Calculated properties

DFT (r2SCAN) run on MoAs4 (space group C2/c) finished: volume = 20 Å³/atom
r²SCAN+U run on magnesium protactinium plutonium oxide MgPaPuO₆ (space group P3̄1c, trigonal) finished: volume = 13 Å³/atom
DFT (r2SCAN) run on Na2SrSn3O8 (space group R3m) finished: volume = 14 Å³/atom
r²SCAN+rVV10 run on C₁₆H₁₆ClN₃O₄ (space group P1̄, triclinic) finished: volume = 10 Å³/atom
r²SCAN+rVV10 run on gold bismuth antimonide Au₅Bi₂Sb₂ (space group C2/m, monoclinic) finished: volume = 24 Å³/atom
DFT (r2SCAN) run on thallium zinc fluoride TlZnF₆ (space group R3̄, rhombohedral) finished: volume = 14 Å³/atom
DFT (r2SCAN) run on LaPdGa intermetallic (space group Pnma, orthorhombic) finished: volume = 22 Å³/atom
r²SCAN+U+rVV10 run on sodium thallium vanadium chloride Na₃Tl₃VCl₈ (space group R3̄m, rhombohedral) finished: volume = 27 Å³/atom
DFT (r2SCAN) run on CrFe₂Pt intermetallic (space group I4/mmm, tetragonal) finished: volume = 13 Å³/atom
DFT (r2SCAN) run on strontium platinum germanide Sr₂Pt₅Ge₄ (space group Fmmm, orthorhombic) finished: volume = 20 Å³/atom
r²SCAN+rVV10 run on C₆H₄Br₂S (space group P2₁/c, monoclinic) finished: volume = 14 Å³/atom [experiment: volume 14.62 Å³/atom (173 K, diffraction)]
DFT (r2SCAN) run on ZrRhZn4 (space group F-43m) finished: volume = 15 Å³/atom